Formula; Symmetry; Case; Functional; Remark; Result; observed
rock-salt ClNa; -; -; GW (G0W0@PBE); -; computed band gap 8.1 eV; band gap 8.5 eV (ClNa type)
FePtPd2; Fm-3m; at 6 GPa; EAM (force field); -; volume 13 Å³ per atom; -
Ge4SSeTe2; C2/m, #12; under 2 GPa; PET-OMat-S (machine-learned potential); -; volume 23 Å³ per atom; -
rhombohedral GeSe; -; -; GGA-PBEsol; -; "shear modulus (Hill average) 35.86 GPa; Young's modulus (Hill average) 86.81 GPa; elastic constant C11 119.8 GPa; elastic constant C12 24.95 GPa; elastic constant C13 30.73 GPa"; -
ordered MoSe0.5Te1.5; P3m1, #156; under 4 GPa; GW (G0W0@PBE); doubtful; computed band gap 0.8 eV; -
Mg2O8V3; P31c, #159; -; PBE+U; -; energy of formation -2.7 eV per atom; -
MoReSe4; P-3m1, #164; -; vdW-DF-C09; doubtful: it includes the strain energy of another functional's geometry; energy of formation -0.3 eV per atom; -
Cu3Au-type Ni3Pt; -; in the MnNi3 lattice; WC; -; "density of states within about 0.2 eV of the Fermi level 1.630 states/eV per atom; spin polarisation near the Fermi level -57.31 %; largest spin moment on one atom 0.617 μB"; -
C3Si3Sn2Zr2; P3m1, #156; under 6 GPa; r²SCAN; -; "lattice constant a 3.146 Å; lattice constant c 18.41 Å; density 5.682 g/cm³; mean distance to the nearest neighbour 2.113 Å; shortest distance from Si to its first shell of neighbours 1.803 Å; longest distance from Si to its first shell of neighbours 1.925 Å"; -
ZrHf2O6; C222; -; MACE-MPA-0 (machine-learned potential); without LO-TO splitting; top optical phonon 887 cm⁻¹; -
BiNaPtRh; F-43m, #216; -; MACE-MPA-0 (machine-learned potential); without LO-TO splitting; top optical phonon 226 cm⁻¹; -
Sc2SeTe2; R3m; -; PBE+D3(BJ); -; bulk modulus 36 GPa; -
Ga3O6Sc; Cm, #8; -; GGA-PBEsol; -; computed smallest direct gap 2.700 eV; -
MgO; Fm-3m, #225; under uniaxial strain of +3% in the [111] direction; rSCAN; -; hole mass (harmonic mean over directions) 0.872 m_e; -
HfSn2S3Se3; Cm; -; rev-vdW-DF2; -; energy of formation -0.8 eV per atom; -
cubic BaO3Ti; -; -; AM05; -; mean electron mass 0.55 electron masses; BaO3Ti (phase not stated): electron mass 10 m_e (smallest effective mass, slightly oxygen-deficient)
Ni3Sb2Sn2; C2/m, #12; -; r²SCAN; -; density of states within about 0.2 eV of the Fermi level 0.389 states/eV per atom; -
AlGa3P4; P-43m; -3% biaxial strain in the (001) plane; GLLB-SC; -; computed smallest direct gap 2.230 eV; -
CsI3; I4/mmm, #139; -; PBE+D3(BJ); -; mean Fermi velocity 3.335 10⁵ m/s; -
ordered InSe0.5S0.5; P-3m1, #164; (0001)-plane biaxial strain: -4.5%; PBE+D3(BJ); -; "energy relative to the unstrained cell 32.36 meV/atom; mean in-plane stress, positive in tension -4.413 GPa"; -
Pb3Hf2TiO9; P4/mmm; -; r²SCAN; -; volume 13 Å³ per atom; -
C2Se2Zn; Pc, #7; (010)-plane biaxial strain: +1.2%; MS2; doubtful: so small a gap may close between the k-points; computed band gap 0.1 eV; -
AlAs5GaIn3; R3m, #160; -; MACE-MPA-0+D3(BJ) (machine-learned potential); -; energy of formation -0.2 eV per atom; -
Ga4Mo; Immm, #71; -; GGA-PBE; -; "lattice constant a 3.948 Å; lattice constant b 6.001 Å; lattice constant c 7.501 Å; density 7.004 g/cm³; mean distance to the nearest neighbour 2.486 Å"; -
Si8Ti2VW; C222, #21; -; GGA-PBEsol; -; energy of formation -0.6 eV per atom; -
HfTe2; P-3m1, #164; -; LDA; -; volume 28 Å³ per atom; -
BiGeSbTe4; R3m, #160; under biaxial strain of +2% in the (0001) plane, other dimensions fixed; rev-vdW-DF2; -; "energy relative to the unstrained cell 6.920 meV/atom; mean in-plane stress, positive in tension 1.707 GPa"; -
AlInTe3; P6_3/mmc, #194; -; GGA-PBEsol; doubtful: it includes the strain energy of another functional's geometry; energy of formation -0.1 eV per atom; -
BaO6SrTi2; Cm, #8; -; GGA-PBEsol; -; volume 12 Å³ per atom; -
SZn; P3m1, #156; (0001)-plane biaxial strain: -2.4%; PET-OMat-S (machine-learned potential); -; volume 20 Å³ per atom; unstrained SZn (16-layer polytype, P63mc): volume 19.78 Å³/atom (diffraction)
Mg4HfTiO8; P2221; +0.8% biaxial strain in the (001) plane; r²SCAN; -; computed band gap 4.1 eV; -
Hf3CoNi2P3; Amm2; -; GGA-PBEsol; -; computed band gap 0.0 eV; -